Formula & Space group & System & Functional & Remark & Result & experiment \\
\hline
ordered Cd$_{0.5}$Zn$_{0.5}$O & - & thin (11$\bar{2}$0)-oriented layer, slab thickness of about 8 Å, surface indexed in the ordered cell & LDA & - & conduction band minimum below the vacuum level 5.36 eV & - \\
fcc Pt & - & (110) surface, thickness t = 12.5 Å & RPBE+SOC & - & average DOS within approximately ±0.2 eV of the Fermi level 1.661 states/eV per atom & - \\
Ga$_{3}$PAs$_{2}$ & P6$_{3}$mc & (10$\bar{1}$0) surface, thickness t = 6.8 Å & PBE & doubtful: it includes the strain energy of another functional's geometry & E$_{surf}$ 0.50 J/m2 & - \\
AuGaTe$_{2}$ (gold gallium telluride) & P3m1 & (11$\bar{2}$0) surface, thickness t = 8.8 Å & LDA & - & E$_{surf}$ 0.18 J/m2 & - \\
LaGa6 & P4/nbm & - & PET-OMat-S (machine-learned potential) & - & formation energy -0.36 eV atom⁻¹ & - \\
TiNiSi2 & Pmmn & (001) surface, 14.5 Å film & r²SCAN & - & vacuum work function 3.54 eV & - \\
ordered Mg$_{0.5}$Zn$_{0.5}$O & Pmmn & - & PBE & - & lattice parameter a 3.039 Å; b-axis lattice constant 4.291 Å; lattice constant c 12.15 Å; D$_{calc}$ 5.103 g/cc; average nearest-neighbour interatomic distance 2.132 Å; min. internuclear distance 2.118 Å & - \\
TiS$_{2}$ (titanium sulfide) & P$\bar{3}$m1 & freestanding sheet, 3 monolayers & LDA (VWN) & - & calculated E$_{gap}$ 0.00 eV & TiS2 (P-3m1): band gap = 1.0 eV (film, 1 layer, ARPES) \\
Al$_{6}$As$_{2}$PSb$_{3}$ & P31m & - & PBEsol & - & calculated largest E$_{g}$ near the Fermi energy 0.266 eV; calculated energy of the lowest unoccupied state relative to the highest occupied state 0.266 eV & - \\
TiIn3O6 & R3 & - & PBE+rVV10L & doubtful: it includes the strain energy of another functional's geometry & formation energy -1.94 eV atom⁻¹ & - \\
TaMoCN & P3m1 & (11$\bar{2}$0) surface, thickness t = 4.4 Å & PBE & - & vacuum work function 4.05 eV & - \\
IrPd$_{2}$NiGe$_{2}$ (iridium palladium nickel germanide) & P4/nmm & - & PBEsol & without LO-TO splitting & ω$_{max}$(Γ) 290 1/cm & - \\